Calculated properties

## NaCuPd2F8 (C2/m)
r2SCAN+U results
largest sphere-integrated spin magnetic moment: 0.79 μB

## manganese selenate (Cmcm)
r2SCAN+U results
largest sphere-integrated spin magnetic moment: 4.21 μB
average spin splitting in the highest 1 eV of occupied states: 0.011 eV
mean spin-splitting energy over the first 1 eV of the unoccupied bands: 0.048 eV
relative energy of the lowest-lying non-altermagnetic spin structure (lowest altermagnet taken as zero): 2.5 meV per magnetic atom
experiment: ordered moment 4.76 μB (α, NiSO4 type, for Mn, 5 K, neutron diffraction)

## Rb2TaBr4F2 (C2/m)
r2SCAN+rVV10 results
largest sphere-integrated spin magnetic moment: 0.33 μB

## Tl3NpTe4 (Cmmm)
r2SCAN+rVV10 results
largest sphere-integrated spin magnetic moment: 3.64 μB

## AgNi(SO4)F (P-1)
r2SCAN+U results
largest sphere-integrated spin magnetic moment: 1.72 μB

## Ti6GaSb (Pm-3)
r2SCAN results
largest sphere-integrated spin magnetic moment: 0.67 μB

## ThFeAsN (P4/nmm)
r2SCAN results
largest sphere-integrated spin magnetic moment: 2.89 μB

## Ti8CuSb2 (C2/m)
r2SCAN results
largest sphere-integrated spin magnetic moment: 0.70 μB

## Ti6Nb5Pd (Immm)
r2SCAN results
largest sphere-integrated spin magnetic moment: 0.40 μB

## Ba4Ru3OsO12 (R-3m)
r2SCAN results
largest sphere-integrated spin magnetic moment: 1.01 μB

## Sr2CaIrO6 (I4/m)
r2SCAN results
largest sphere-integrated spin magnetic moment: 1.17 μB
experiment: Sr2CaIrO6 (P21/c): ordered moment 1.33 μB (for Ir, by neutron diffraction)

## LaMn2Si2 (Imma)
r2SCAN results
largest sphere-integrated spin magnetic moment: 3.69 μB
experiment: LaMn2Si2 (I4/mmm): ordered moment 2.4 μB (for Mn, 2 K, neutron diffraction)

## TaCo2Zn (Fm-3m)
r2SCAN results
largest sphere-integrated spin magnetic moment: 1.27 μB

## SrAg5F8 (I-4m2)
r2SCAN results
largest sphere-integrated spin magnetic moment: 0.39 μB

## MnAl6Si4O19 (P21/m)
r2SCAN+U results
largest sphere-integrated spin magnetic moment: 2.60 μB

## NaLaNiWO6 (P21/m)
r2SCAN+U results
largest sphere-integrated spin magnetic moment: 1.71 μB

## In2Cr2TiS6 (C2/m)
r2SCAN results
largest sphere-integrated spin magnetic moment: 2.71 μB

## Nb2FeIn (P4/mmm)
r2SCAN results
largest sphere-integrated spin magnetic moment: 2.00 μB

## NiF3 (C2/m)
r2SCAN+U+rVV10 results
largest sphere-integrated spin magnetic moment: 0.94 μB

## Cs2MnP2Se6 (P21/c)
r2SCAN+rVV10 results
largest sphere-integrated spin magnetic moment: 4.42 μB
relative energy of the lowest-lying non-altermagnetic spin structure (lowest altermagnet taken as zero): -6.2 meV per magnetic atom

## BaInIrO6 (P312)
r2SCAN results
largest sphere-integrated spin magnetic moment: 0.70 μB

## CoTa4S8 (P63/mmc)
r2SCAN results
largest sphere-integrated spin magnetic moment: 2.03 μB
average spin splitting in the highest 1 eV of occupied states: 0.025 eV
mean spin-splitting energy over the first 1 eV of the unoccupied bands: 0.019 eV
maximum spin polarisation of the current: 0.0 %
relative energy of the lowest-lying non-altermagnetic spin structure (lowest altermagnet taken as zero): 14 meV per magnetic atom

## Ag3F8 (P21/c)
r2SCAN results
largest sphere-integrated spin magnetic moment: 0.54 μB
relative energy of the lowest-lying non-altermagnetic spin structure (lowest altermagnet taken as zero): -1.2 meV per magnetic atom

## Mg3MnO4 (Pm-3m)
r2SCAN+U results
largest sphere-integrated spin magnetic moment: 4.15 μB

## CoRu4Al5 (P4/mmm)
r2SCAN results
largest sphere-integrated spin magnetic moment: 0.73 μB

## BaLaNiNbO6 (P1)
r2SCAN+U results
largest sphere-integrated spin magnetic moment: 1.71 μB

## thallium cobalt trichloride (Pbca)
r2SCAN+U results
largest sphere-integrated spin magnetic moment: 2.66 μB
average spin splitting in the highest 1 eV of occupied states: 0.006 eV
mean spin-splitting energy over the first 1 eV of the unoccupied bands: 0.003 eV
relative energy of the lowest-lying non-altermagnetic spin structure (lowest altermagnet taken as zero): 0.1 meV per magnetic atom

## V2Co2Pt (P4/mbm)
r2SCAN results
largest sphere-integrated spin magnetic moment: 0.69 μB
average spin splitting in the highest 1 eV of occupied states: 0.051 eV
mean spin-splitting energy over the first 1 eV of the unoccupied bands: 0.048 eV
maximum spin polarisation of the current: 24 %
relative energy of the lowest-lying non-altermagnetic spin structure (lowest altermagnet taken as zero): 3.0 meV per magnetic atom

## GdMoO4 (I41/amd)
r2SCAN+U results
largest sphere-integrated spin magnetic moment: 6.87 μB

## NbCoRh (Ima2)
r2SCAN results
largest sphere-integrated spin magnetic moment: 1.22 μB
relative energy of the lowest-lying non-altermagnetic spin structure (lowest altermagnet taken as zero): -48 meV per magnetic atom

## Sr2GaTiS5 (Cmc21)
r2SCAN results
largest sphere-integrated spin magnetic moment: 0.79 μB
average spin splitting in the highest 1 eV of occupied states: 0.001 eV
mean spin-splitting energy over the first 1 eV of the unoccupied bands: 0.006 eV
relative energy of the lowest-lying non-altermagnetic spin structure (lowest altermagnet taken as zero): 0.0 meV per magnetic atom

## C4H8CrO5 (C2/c)
r2SCAN+U+rVV10 results
largest sphere-integrated spin magnetic moment: 2.86 μB
relative energy of the lowest-lying non-altermagnetic spin structure (lowest altermagnet taken as zero): -255 meV per magnetic atom